compound	symmetry	experimental value	method	volume [Å³/atom]
triclinic BeGeSi<sub>29</sub>N<sub>40</sub>	P1, no. 1	-	r2SCAN	10.3
tetragonal IrCu<sub>2</sub>Zn	P4/mmm, no. 123	-	r2SCAN	12.6
monoclinic Pd<sub>5</sub>S<sub>2</sub>	C2/c, no. 15	-	r2SCAN	15.2
monoclinic Mg<sub>12</sub>Hf<sub>11</sub>CrB<sub>47</sub>C	Cm, no. 8	-	PBEsol	9.6
cubic ordered AlSb<sub>0.25</sub>As<sub>0.75</sub>	P-43m, no. 215	-	r2SCAN+rVV10	24.3
triclinic Ti<sub>8</sub>TaSi<sub>15</sub>O<sub>47</sub>N	P1, no. 1	-	r2SCANh	11.8
tetragonal Ti<sub>33</sub>Ge<sub>2</sub>Si<sub>13</sub>	I422, no. 97	-	r2SCAN	15.7
hexagonal LiNd<sub>3</sub>SiS<sub>7</sub>	P6<sub>3</sub>, no. 173	-	r2SCAN	21.5
orthorhombic RbLiO	Pnma, no. 62	volume 17.11 Å³/atom (diffraction)	r2SCAN	16.9
monoclinic MoSi<sub>2</sub>O<sub>7</sub>	Cc, no. 9	-	r2SCAN+U	15.3
BaVO3	P4/mbm	-	HSE06	12.3
Ni4GaSi7	P-43m	-	r2SCAN	13.2
monoclinic AgAlP<sub>2</sub>S<sub>6</sub>	C2, no. 5	-	r2SCAN+rVV10	20.3
LiCrF6	P-1	-	r2SCAN+U+rVV10	13.1
triclinic Hf<sub>15</sub>WO<sub>32</sub>	P1, no. 1	-	r2SCAN	11.5
monoclinic Cd<sub>31</sub>CmPTe<sub>23</sub>S<sub>8</sub>	Cm, no. 8	-	r2SCAN+rVV10	31.9